orthorhombic chrome carbide; r2SCAN+D4; mean atomic volume: 9 Å3/atom; vs experiment: volume 8.98 Å³/atom (diffraction)